DFT results

Crystal, Symmetry, Case, experiment, Functional, Volume [Å³/atom]
wurtzite InAs, #186, biaxially strained by -1.5% in the (0001) plane, unstrained InAs (F-43m): volume = 27.79 Å³/atom (diffraction), revPBE, 29.4